Computed values

Crystal	Symmetry	System	Theory	Remark	Result	measured
V$_7$WO$_{16}$	Fmmm	double counting: fixed, bands: r2scan, kelvin: 600	r²SCAN+DMFT at 600 K with a fixed double counting, paramagnetic, with an assumed rate for phonons	-	DMFT resistivity in the paramagnetic state at 600 K 182 micro-ohm cm; paramagnetic DMFT Seebeck coefficient at 600 K -22 μV K⁻¹	-
AlTaO$_4$ (aluminum tantalate)	I4$_1$md	temperature: 300, grain: 20, mass of: Al, mass: 10.8	Boltzmann equation in the hybrid HSE06, with Al's mass set to 10.8	-	wave-like tunneling fraction of κ$_L$ at room temperature from the HSE06 Boltzmann transport equation with one element's atomic mass altered 4.28 %; 4ph share of the total scattering rate of heat-carrying phonons at room temperature (HSE06 phonon BTE, mass substitution on one element) 5.1 %; MFP above which phonons carry half of the heat at room temperature (HSE06 Boltzmann transport, mass of one element altered) 46.4 nm; κ$_L$ along a at room temperature (HSE06 BTE, one element's mass changed) 12.79 W/m·K; b-axis lattice thermal conductivity κ$_{lat}$ at room temperature with mass substitution on one element (HSE06, phonon BTE) 12.79 W/m·K; c-axis lattice thermal conductivity κ$_l$ at room temperature from Boltzmann transport with the HSE06 hybrid functional and a modified mass for one element 11.90 W/m·K	-
Ge$_4$CO$_6$	F$\bar{4}$3m	-	r2SCAN	-	B$_0$ 78 GPa	-
SiAs$_2$Te$_4$	R$\bar{3}$m	-	r²SCAN+D4	-	ΔH$_f$ 0.08 eV per atom	-
Hf$_2$CS MAX phase	-	-	r2SCAN	-	ΔH$_f$ -1.49 eV per atom	-
TaSe$_3$ (tantalum triselenide)	P2$_1$/m	(001) slab	r²SCAN+rVV10	-	E$_{surf}$ 0.32 J m-2	-
Be$_2$SnP$_2$Se	I$\bar{4}$m2	temperature: 300, grain: 20	Boltzmann equation in r²SCAN	-	average lattice thermal conductivity at room temperature from the Boltzmann transport equation with r2SCAN 35.68 W/m·K; lattice contribution to the thermal conductivity along the least conducting axis at room temperature, calculated by solving the BTE with the r²SCAN functional 17.76 W/m·K; lattice thermal conductivity anisotropy ratio κ$_{max}$/κ$_{min}$ at room temperature (BTE, r2SCAN) 2.51; ⟨Γ/ω⟩ (phonon BTE, r2SCAN, 300 K) 0.42 %; relative coherence contribution to the lattice thermal conductivity at room temperature (BTE, r2SCAN) 0.32 %; r²SCAN κ$_l$,avg at room temperature and grain size d = 20 nm 6.71 W/m·K	-
La$_3$Ti$_2$Ge$_4$N$_{11}$	P4	-	TASK	-	calculated E$_g$^dir − E$_g$ (TASK) 0.13 eV	-
Ag$_2$BiNi$_3$O$_8$	P4$_3$32	-	r²SCAN+U	-	ΔH$_f$ -0.78 eV per atom	-
AgVO$_3$ (silver metavanadate)	R3c	-	r²SCAN+U	-	total magnetic moment per atom 0.00 μB per atom	-
Nb2Si3As	P4/nmm	-	r2SCAN	-	ΔH$_f$ -0.52 eV per atom	-
Sc7Ti4N12	P-1	(21-3) surface	r2SCAN	-	work function 2.93 eV	-
MgIn$_2$S$_4$ (magnesium indium sulfide)	Imma	bands: hse06, direction: fastest, kelvin: 300, field: 100, length: 50	ensemble Monte Carlo (on r²SCAN's valleys corrected by HSE06)	-	electron peak velocity v$_{peak}$ 1.96 10⁷ cm/s; field required for 90% of maximum electron velocity 52 kV/cm; electron velocity roll-off from the peak field E$_p$ to 2E_p 20 %; electron drift velocity at 100 kV/cm 1.81 10⁷ cm/s; ensemble-averaged electron energy at a field strength of 100 kV/cm 0.503 eV; transient electron drift velocity averaged over the initial 50 nm at 100 kV/cm 2.39 10⁷ cm/s	-
C49 TiSi2	Cmcm	(130) surface	r2SCAN	-	E$_{surf}$ 1.73 J m-2	-
HfNbBi$_2$	P2$_1$/m	-	r²SCAN+D4	-	ΔH$_f$ -0.18 eV per atom	-
ScAlTeO$_6$	P312	temperature: 300	Boltzmann equation in r²SCAN	-	r²SCAN-calculated mean κ$_{ph}$ at room temperature 14.5 W/m·K; lattice contribution to the thermal conductivity along the least conducting axis at room temperature, calculated by solving the BTE with the r²SCAN functional 11.58 W/m·K; lattice thermal conductivity anisotropy ratio κ$_{max}$/κ$_{min}$ at room temperature (BTE, r2SCAN) 1.38; ⟨Γ/ω⟩ (phonon BTE, r2SCAN, 300 K) 0.85 %; relative coherence contribution to the lattice thermal conductivity at room temperature (BTE, r2SCAN) 1.30 %	-
TaBS	P-3m1	-	r²SCAN with the coupling to phonons	-	Sommerfeld constant γ from r2SCAN 1.53 mJ/(mol K²)	-
TlBaCuO$_2$	Pnma	-	r²SCAN+U	-	mean atomic volume 20.7 Å³ per atom	-
IrCuAl$_3$	P3m1	-	r²SCAN, with independent particles	-	Im(ñ) of the film at 365 nm 2.31; optical constant n of the film at a wavelength of 365 nm 2.78	-
PrPaNi2In	Cmmm	-	r2SCAN	-	B$_0$ 96 GPa	-
α-thorium disilicide	-	spin-orbit: if heavy	Eliashberg theory (on r²SCAN's linear response, with PBEsol's spin-orbit correction)	-	intrinsic coherence length ξ$_0$ (r²SCAN, SOC-corrected where applicable) 120 nm; r2SCAN Fermi-surface spread of the superconducting gap Δ$_k$, including any spin-orbit correction 28 %; λ⟨ω²⟩ (r2SCAN, with any SOC correction) 422 meV²	-
IOCl	R$\bar{3}$	-	Boltzmann transport at a constant relaxation time (r²SCAN's bands fitted to HSE06's, with spin-orbit coupling)	-	conductivity effective mass m*$_c$ at 600 K for a hole concentration of 10²¹ cm⁻³ 5.10 m₀; thermoelectric power for 10²¹ holes/cm³ at 600 K assuming a constant relaxation time 142 μV K⁻¹; n-type power factor anisotropy at 600 K (best-axis peak over worst-axis value at the same doping) 1.1; p-type power factor anisotropy at 600 K (best-axis peak over worst-axis value at the same doping) 4.8; electron complexity factor at 600 K and n = 10²¹ cm⁻³ 0.6; p-type Fermi surface complexity factor N$_v$*K* (10²¹ cm⁻³, 600 K) 0.4	-
(11$\bar{1}$) Na$_2$ZnSn$_4$Ge surface	Cc	-	r2SCAN	may be polar	E$_{surf}$ 0.60 J m-2	-
Ac$_2$Ge$_2$O$_7$	Fd$\bar{3}$m	-	HSE06	-	calculated smallest valence-to-conduction band separation at the same k-point 2.96 eV; calculated band gap in the presence of spin-orbit coupling 2.55 eV	-
WO3	P-3	-	HSE06	-	mean atomic volume 14.2 Å³ per atom	WO3 (P21/c): volume 13.24 Å³/atom (diffraction)
ordered In$_2$Ga$_2$Ge$_{0.5}$Si$_{0.5}$Te$_4$	P$\bar{4}$	-	r²SCAN+rVV10	-	crystal density 5.47 g/cc; energy relative to competing phases 36 meV atom⁻¹; atomisation energy per atom 3.21 eV per atom	-
Hf$_2$BeC$_2$	R3m	-	r2SCAN	-	total magnetic moment per atom 0.00 μB per atom	-
Cs$_2$Ni$_2$W$_3$O$_{12}$	C2/m	-	r²SCAN+U	-	maximum local moment m$_{max}$ 1.69 μ_B; net magnetization 0.00 T; E(lowest non-FM order) − E(FM) -1 meV per magnetic atom	-
body-centered tetragonal niobium dioxide	I4$_1$/a	-	a fit to the RPA's screening (on r²SCAN's bands)	-	range-separation parameter 1.38 Å⁻¹	-
half-Heusler MgCuSn	-	-	PBEsol	-	rigidity modulus 38 GPa; modulus of elasticity 96 GPa	-
TlAlTe$_2$	I$\bar{4}$2d	-	HSE06+D3	-	mean atomic volume 33.0 Å³ per atom	-
ZrBeAl	P-6m2	-	r²SCAN+rVV10, for the best-conducting or the mean polarisation	above a zero of ε1 at 1.37 eV that is too damped to count	ħω_p of the lowest plasmon (most conductive polarisation or polarisation average) 16.94 eV	-